Computed values

ZnAl₂O₄ spinel, single point on the r2SCAN geometry
functional: LC-ωPBE
theoretical least direct gap: 11.64 eV

Ni₂VGa in #225
functional: revTPSS
lattice constant a: 5.723 Å
experiment: a = 5.806 Å (diffraction)

rhombohedral BiFeO3 in R3c
functional: r2SCAN
volume: 12.4 Å³ per atom
experiment: volume 12.47 Å³/atom (295 K, diffraction)

Heusler Mn₂VAl
functional: revTPSS
spin moment of Mn: 1.40 μB
spin moment of V: 0.77 μB
experiment: ordered moment 1.5 μB (for Mn, give or take 0.3, by neutron diffraction), ordered moment 0.9 μB (for V, by neutron diffraction)

KCu₄AsS₄ in #4
functional: r2SCAN
cohesive energy: 3.58 eV per atom

LiInS₂ in #33
functional: r2SCAN0
theoretical band gap: 4.36 eV
experiment: band gap 3.57 eV (orthorhombic, direct)

CaO
functional: PBE+D3
electronic permittivity: 3.80
experiment: electronic permittivity 3.33 (rocksalt)

Na₂ZnGe₂S₆ in #9, single point on the r2SCAN geometry
functional: r2SCAN0
theoretical band gap: 4.42 eV
experiment: band gap 3.25 eV

α-CaB₄O₇
functional: PBEsol
formation energy: -2.69 eV per atom
experiment: formation enthalpy -3488 kJ/mol (298 K)

Ti2Ag in I4/mmm
functional: PBEsol
formation energy: -0.08 eV per atom
experiment: formation enthalpy -6.901 kJ/mol (powder, direct synthesis calorimetry)

CsCu₂I₃ in #63
functional: HSEsol
theoretical band gap: 3.18 eV

Heusler Co₂MnSi
functional: PBE+D3
volume: 10.8 Å³ per atom
experiment: volume 11.09 Å³/atom (diffraction)

A15 V₃Ge
functional: HSE06+D3
formation energy: -0.50 eV per atom
experiment: formation enthalpy -141.2 kJ/mol, or -0.3659 eV/atom (cubic, 298 K)

Cr7C3 in Pnma
functional: PBE
volume: 9.4 Å³ per atom
experiment: volume 9.63 Å³/atom (diffraction)

dolomite CaMg(CO3)2 in R-3
functional: revPBE
electronic permittivity: 2.70

half-Heusler MnNiSb in #216
functional: revPBE+D3
remark: D3 may have made this false
volume: 16.4 Å³ per atom
experiment: volume 17.35 Å³/atom (diffraction)

B₂S₃-I
functional: revPBE
remark: it relaxed far from the starting structure
lattice constant a: 8.094 Å
lattice constant b: 11.007 Å
lattice constant c: 19.165 Å
cell angle β: 78.76 degrees

BiTeI in #156
functional: r2SCAN+D4
static dielectric constant: 25.7

Li₂In₂GeS₆ in #9
functional: PBEsol
lattice constant a: 12.154 Å
lattice constant b: 7.092 Å
lattice constant c: 12.123 Å
cell angle β: 110.36 degrees
experiment: a = 12.165, b = 7.084, c = 12.131 Å (single crystal, 296 K, single-crystal diffraction, on the paper's own axes)

alpha-Fe₂O₃
functional: r2SCAN+rVV10
theoretical least direct gap: 1.52 eV
experiment: smallest direct gap 2.58 eV (corundum, photoelectrochemical spectral response)

RbSb in #19
functional: HSE06
theoretical least direct gap: 1.10 eV
experiment: band gap 0.88 eV

CoP₂ in #14, single point on the r2SCAN geometry
functional: LC-ωPBE
theoretical least direct gap: 4.86 eV
experiment: band gap 0.34 eV (powder, temperature dependence of resistivity)

spinel CdIn2O4 in Fd-3m, on the r2SCAN structure
functional: G₀W₀@r2SCAN, plus r2SCAN's shift by spin-orbit coupling
theoretical least direct gap: 2.81 eV

olivine-type BeAl₂O₄
functional: revPBE+D3
electronic permittivity: 3.15

layered perovskite Sr2RuO4 in I4/mmm
functional: r2SCAN+rVV10
elastic constant C33: 268 GPa
elastic constant C44: 65.1 GPa
elastic constant C66: 60.6 GPa
experiment: C33 257.2 GPa (tetragonal layered perovskite, single crystal, 4 K, resonant ultrasound spectroscopy), C44 65.7 GPa (300 K, resonant ultrasound spectroscopy), C66 65.5 GPa (tetragonal layered perovskite, single crystal, 4 K, resonant ultrasound spectroscopy)

Ag₂In₂GeSe₆ in #9, after r2SCAN+rVV10 structural relaxation
functional: G₀W₀@r2SCAN
theoretical least direct gap: 1.57 eV
experiment: optical gap 1.59 eV (single crystal, 200 K)

fluorite TbO2 in Fm-3m, 4f electrons in the valence
functional: PBE+U
volume: 13.1 Å³ per atom
experiment: volume 11.85 Å³/atom (diffraction)

chiolite Na₅Al₃F₁₄
functional: revTPSS
formation energy: -3.21 eV per atom
experiment: formation enthalpy -7581.4 kJ/mol, or -3.5716 eV/atom (chiolite, single crystal, 298.15 K, solid-electrolyte emf)

2H-WSe₂, after r2SCAN+rVV10 structural relaxation
functional: G₀W₀@r2SCAN, plus r2SCAN's shift by spin-orbit coupling
theoretical least direct gap: 1.71 eV
experiment: smallest direct gap 1.78 eV (2H, single crystal, 117 K, A exciton series limit, n = 2 to 5, thickness above 200 nm, exciton absorption series)

K2CuGa3Se6 in C2/c, on the r2SCAN+rVV10 structure
functional: mBJ
theoretical least direct gap: 2.05 eV

beta-PbO₂ in #136
functional: HSE06+D3
theoretical band gap: 0.31 eV
experiment: optical gap 1.7 eV (β)

Li₂GeO₃ in #36
functional: rev-vdW-DF2
volume: 10.8 Å³ per atom
experiment: volume 10.66 Å³/atom (diffraction)